Simulation summary

33R-SiC by PET-MAD-S 1.6 (machine-learned potential) => V/N 10 Å3/atom; vs experiment: SiC (P3m1): volume = 10.34 Å³/atom (diffraction)
Al4PAs2Sb (Pmm2) by PBE => orientationally averaged effective hole mass (harmonic average) 0.356 mₑ, Voigt–Reuss–Hill shear modulus 38.15 GPa, E_VRH 95.70 GPa, Poisson's ratio (Hill) 0.254, hardness (Vickers, empirical estimate) 5.760 GPa
Co₄Mn₂GeSb (R3̄m) by PET-OMat-S (machine-learned potential) => incompressibility 172 GPa
MgHgS2 (R3m), -3.6% biaxial strain in the (0001) plane by PBEsol => V/N 23 Å3/atom
InNiPr₄ (F4̄3m) by PBE => V/N 29 Å3/atom
HgRu₃C (Pm3̄m) by rev-vdW-DF2 => density of electronic states g(E) within roughly 0.2 eV on either side of the Fermi level 1.361 states/eV per atom
BaSrRu2O6 (Imm2), +3% uniaxial strain along [010] by LAK => magnetic moment per atom 0.4 μ_B/atom
GaScBN₃ (P3̄m1) by PBE => orientationally averaged effective hole mass (harmonic average) 1.073 mₑ
CdCu₂GeTe₄ (I4̄), +0.75% (110) biaxial strain by PBE => calculated Eg 0.0 eV
rhombohedral Bi₂Se₃ (R3̄m) by GFN1-xTB (tight binding) => elastic modulus C44 15.24 GPa, Poisson's ratio (Hill) 0.329
Sc₂InF₉ (Cmmm) by PBEsol => static relative permittivity 8
Ti₂SrCaO₆ (Pmm2) by r2SCAN => CBM effective mass 0.70 mₑ
defect chalcopyrite HgGa2S4 (I-4), +2% uniaxial strain along [001] by PBEsol (remark: without LO-TO splitting) => highest-frequency Γ mode without LO–TO splitting 359 cm⁻¹
Ti4Co7Ge6 (Im-3m) by PBE (remark: doubtful) => density of electronic states g(E) within roughly 0.4 eV on either side of the Fermi level 0.591 states/eV per atom
NiFe₂ (P3̄m1), -1% (0001) biaxial strain by EAM (force field) => V/N 11 Å3/atom
Zr2WVN4 (Cm) by PET-OMAD-S (machine-learned potential) => Voigt–Reuss–Hill shear modulus 153.3 GPa, E_VRH 387.2 GPa, Poisson's ratio (Hill) 0.263, longitudinal acoustic velocity (polycrystalline average) 7.195 km s⁻¹, polycrystalline transverse sound velocity 4.083 km s⁻¹, θD from elastic constants 613.7 K
rock-salt NaCl (Fm-3m), +1.5% uniaxial strain along [111] by PBE+D3 => static relative permittivity 7; vs experiment: unstrained NaCl (Fm-3m): static permittivity = 5.89
Zr₂N₂ClBr (Pmm2) by PBE (remark: doubtful) => CBM effective mass 0.49 mₑ
WTiS₃Se (P3m1) by GFN1-xTB (tight binding) (remark: without LO-TO splitting) => highest-frequency Γ mode without LO–TO splitting 408 cm⁻¹
CsCl-type RhZr by PBE => incompressibility 165 GPa
In2GaAl2P5 (Cm), -1% biaxial strain in the (001) plane by PBE => orientationally averaged effective hole mass (harmonic average) 0.248 mₑ, E(ε) − E(0) 1.814 meV per atom, mean biaxial stress (tension positive) -1.278 GPa
ZrTi₂N₃ (I4/mmm) by PET-OMat-S (machine-learned potential) => V/N 11 Å3/atom
MgCuP (Pnma), +5.4% shear strain between [001] and [010] by SevenNet-l3i5 (machine-learned potential) => E(ε) − E(0) 4.545 meV per atom, τ 1.832 GPa
β-Si3N4 (P63/m), +1.5% shear strain between [1-100] and [11-20] by GFN1-xTB (tight binding) => orientationally averaged effective hole mass (harmonic average) 1.702 mₑ, E(ε) − E(0) 0.639 meV per atom, τ 1.204 GPa
FeCo6Ni5 (P3m1) by EAM (force field) => V/N 11 Å3/atom
KCsTe (F4̄3m) by LDA+SOC => CBM effective mass 0.29 mₑ
Al₂Cu (I4/mmm) by PBEsol (remark: doubtful) => mean carrier speed at the Fermi energy 10.31 10⁵ m/s
zinc blende AlP (F4̄3m), -0.8% (001) biaxial strain by PBE (remark: without LO-TO splitting) => highest-frequency Γ mode without LO–TO splitting 433 cm⁻¹; vs experiment: unstrained AlP (F-43m): zone-centre TO phonon = 54.6 meV (300 K)
ZnPbTe₂ (P6̄m2), under an applied pressure of 1 GPa by PET-MAD-S 1.6+D3(BJ) (machine-learned potential) => V/N 36 Å3/atom
ZrV2H4 (I41/a) by PBE => density of electronic states g(E) within roughly 0.4 eV on either side of the Fermi level 0.512 states/eV per atom
PbZrO3 (Amm2), +0.8% biaxial strain in the (001) plane by PBEsol => orientationally averaged effective hole mass (harmonic average) 0.586 mₑ, E(ε) − E(0) 1.344 meV per atom, mean biaxial stress (tension positive) 2.059 GPa
Al₅Cu₃Co₂ (P4/mmm) by PBE => frequency of the lowest Γ-point optical mode (negative values denote imaginary frequencies) 79.44 cm⁻¹